DFT results

As measured, TiSrO3 (Pm-3m) has a formation enthalpy of -1672.4 kJ/mol (298 K). Within DFT (r2SCAN), tetragonal TiSrO<sub>3</sub> (I4/mcm, No. 140) is found to have a formation energy per atom of -3.5 eV per atom. SrNbO3 (P-1) was studied in DFT (r2SCAN), where its formation energy per atom equals -2.9 eV per atom. Within DFT (r2SCAN), CaFe2AsN (Cmcm) is found to have a formation energy per atom of -0.7 eV per atom. NiZnB<sub>2</sub>O<sub>5</sub> (P-1, No. 2) was studied in DFT (PBEsol), where its formation energy per atom equals -1.8 eV per atom. HfS2 (Ibam) was studied in r²SCAN+rVV10, where its formation energy per atom equals -1.4 eV per atom. Within HSEsol, Sn<sub>5</sub>ZnHg<sub>6</sub>Cu<sub>11</sub>BTe<sub>24</sub> (P1, No. 1) is found to have a formation energy per atom of -0.2 eV per atom. Ta3V6Hg2B16 (R-3m) was studied in DFT (r2SCAN), where its formation energy per atom equals -0.7 eV per atom. As measured, SnO2 (tetragonal, P42/mnm) has a formation enthalpy of -577.6 kJ/mol (298.15 K). Within r²SCAN+rVV10, SnO<sub>2</sub> (Pbca, No. 61) is found to have a formation energy per atom of -1.9 eV per atom. Within DFT (r2SCAN), HfSnB (P-3m1) is found to have a formation energy per atom of -0.6 eV per atom. Experimentally, MnLiO2 (I41/amd) has a formation enthalpy of -836.3 kJ/mol. tetragonal MnLiO<sub>2</sub> (I4<sub>1</sub>/amd, No. 141) was studied in r²SCAN+U, where its formation energy per atom equals -2.2 eV per atom. Sn<sub>8</sub>PdZn<sub>15</sub>O<sub>32</sub> (Cmm2, No. 35) was studied in r²SCANh, where its formation energy per atom equals -1.7 eV per atom. Within DFT (r2SCAN), Hg<sub>2</sub>Cu<sub>7</sub>Ta<sub>8</sub> (I4/mmm, No. 139) is found to have a formation energy per atom of 0.1 eV per atom. SrCaAlTaO6 (R3) was studied in DFT (r2SCAN), where its formation energy per atom equals -3.4 eV per atom. Within DFT (r2SCAN), Nb<sub>32</sub>ZnBa<sub>3</sub>O<sub>56</sub> (P1, No. 1) is found to have a formation energy per atom of -2.7 eV per atom. Within DFT (r2SCAN), Li4Ga7Nb5O10 (P-6m2) is found to have a formation energy per atom of -1.9 eV per atom. Within DFT (r2SCAN), NiCo<sub>5</sub>Sc<sub>2</sub>B (I4mm, No. 107) is found to have a formation energy per atom of -0.2 eV per atom. Within DFT (r2SCAN), ScPaHf23Si7O64 (P-42m) is found to have a formation energy per atom of -3.6 eV per atom. Within DFT (r2SCAN), InPt<sub>4</sub>Sc (Amm2, No. 38) is found to have a formation energy per atom of -0.9 eV per atom. Within DFT (r2SCAN), Cu<sub>2</sub>C<sub>3</sub>S<sub>3</sub> (P-1, No. 2) is found to have a formation energy per atom of 0.0 eV per atom. Zr<sub>4</sub>Ba<sub>5</sub>O<sub>12</sub> (I4/mmm, No. 139) was studied in DFT (r2SCAN), where its formation energy per atom equals -3.4 eV per atom. Within DFT (r2SCAN), Y7BiN7 (P4/mmm) is found to have a formation energy per atom of -1.7 eV per atom. In<sub>2</sub>MgLi<sub>4</sub>GeTe<sub>2</sub>S<sub>6</sub> (P2, No. 3) was studied in r²SCAN+rVV10, where its formation energy per atom equals -1.0 eV per atom. SnGeClF<sub>3</sub> (P2<sub>1</sub>3, No. 198) was studied in r²SCAN+rVV10, where its formation energy per atom equals -2.0 eV per atom. Within DFT (r2SCAN), GaNi<sub>2</sub>ReTi<sub>2</sub> (P-3m1, No. 164) is found to have a formation energy per atom of -0.5 eV per atom.